We ran MACE-MPA-0 (machine-learned potential) on Sc2ZrGaO (P4/mmm) (remark: without LO-TO splitting) and found that its top optical phonon is 474 cm⁻¹.

We ran rev-vdW-DF2 on NaLiAg2HfS4 (P-42m) (-1% biaxial strain in the (001) plane) and found that its volume is 24.6 Å³ per atom.

When infinite-layer CuCaO2 (uniaxial strain ε = +0.75% along [110]) is calculated with HSE06 hybrid DFT, the density of states within about 0.2 eV of the Fermi level is 0.140 states/eV per atom, the energy relative to the unstrained cell is 0.694 meV/atom and the uniaxial stress, positive in tension is 2.532 GPa.

We ran DFT (PBEsol) on AgIr7 (P4/mmm) (-1.5% biaxial strain in the (110) plane, other dimensions held) and found that its density of states within about 0.2 eV of the Fermi level is 0.817 states/eV per atom, its energy relative to the unstrained cell is 15.28 meV/atom and its mean in-plane stress, positive in tension is -11.93 GPa.

We ran HSEsol on Sr2Au3Ge (strontium gold germanide) (R-3m) and found that its volume is 22.0 Å³ per atom.

We ran GW (G0W0 from PBEsol) on K2PbBr4 (potassium lead bromide) (C2/m) and found that its computed smallest direct gap is 4.511 eV.

We ran HSE06 hybrid DFT on Zn3PbSe2Te2 (Pm) and found that its energy of formation is -0.58 eV per atom.

Experimentally, unstrained BeO (P42/mnm) has a volume of 6.97 Å³/atom (diffraction). We ran DFT (PBEsol) on β-BeO ((110) in-plane biaxial strain of +4.5%) and found that its volume is 7.6 Å³ per atom.

We ran HSE06 hybrid DFT on TaCoNiCu intermetallic (Pmmm) (keeping the TaRuNiCu lattice) and found that its density of states within about 0.2 eV of the Fermi level is 0.610 states/eV per atom, its spin polarisation near the Fermi level is 34.71 % and its largest spin moment on one atom is 1.825 μB.

We ran PET-OMAD-S (machine-learned potential) on SrAgIn (Imm2) and found that its energy of formation is -0.40 eV per atom.

We ran HSE06 hybrid DFT on Cs2Mg2SnTe4 (cesium magnesium tin telluride) (C2/m) and found that its bulk modulus is 19 GPa.

We ran rVV10 on Ti5Mo intermetallic (Cmmm) and found that its computed band gap is 0.00 eV.

When Sr2ZnAs2 (strontium zinc arsenide) (P3m1) is calculated with PET-OMat-S (machine-learned potential), the shear modulus (Hill average) is 16.77 GPa, the Young's modulus (Hill average) is 42.64 GPa, the elastic constant C11 is 68.75 GPa, the elastic constant C12 is 22.81 GPa, the elastic constant C13 is 14.25 GPa and the elastic constant C33 is 46.48 GPa.

We ran r2SCAN meta-GGA on W6PtAl (Pm-3) and found that its density is 17.71 g/cm³, its mean distance to the nearest neighbour is 2.542 Å, its lattice constant a is 4.990 Å and its mean distance from the W site to its 14 nearest neighbours is 2.899 Å.

In experiments on unstrained Ta2Co (C16, I4/mcm), the band gap is 0 eV (a metal, no gap). We ran HSE06 hybrid DFT on Ta2Co intermetallic (I4/mcm) ((001) in-plane biaxial strain of -2%) and found that its computed band gap is 0.00 eV.

When V2MoO8 (vanadium molybdenum oxide) (Cmm2) is calculated with r2SCAN meta-GGA, the computed smallest direct gap is 1.718 eV.

We ran DFT (PBEsol) on TlIn3Br4 (Cmmm) and found that its computed smallest direct gap is 0.874 eV.

When K2CdF6 (potassium cadmium fluoride) (Fm-3m) is calculated with DFT-LDA, the volume is 13.8 Å³ per atom.

We ran DD-r2SCANH on RbMgAgTe2 (rubidium magnesium silver telluride) (I-4m2) (+1% strain along [001], no Poisson relaxation) and found that its computed band gap is 2.95 eV.

When Ba2H3Br (P-3m1) is calculated with HSE06 hybrid DFT (remark: without LO-TO splitting), the top optical phonon is 896 cm⁻¹.

When NbTa2W3 intermetallic (Amm2) is calculated with PET-MAD-S 1.6 (machine-learned potential), the shear modulus (Hill average) is 70.72 GPa, the Young's modulus (Hill average) is 187.1 GPa, the Poisson's ratio (Hill average) is 0.323, the longitudinal speed of sound in a polycrystal is 4.055 km/s, the transverse speed of sound in a polycrystal is 2.073 km/s and the elastic Debye temperature is 269.3 K.

We ran v2-sregTM on Si4Ge3Sn (Cm) and found that its density of states within about 0.2 eV of the Fermi level is 0.022 states/eV per atom.

When Cs2NaAuO (cesium sodium gold oxide) (P4/mmm) is calculated with r2SCAN meta-GGA (remark: doubtful), the hole mass (harmonic mean over directions) is 1.308 m_e.

When Si6CSn2Ge3 (C2) ((001) in-plane biaxial strain of +1.6%) is calculated with SevenNet-0 (machine-learned potential), the lowest optical phonon at the zone centre (negative if imaginary) is 72.17 cm⁻¹.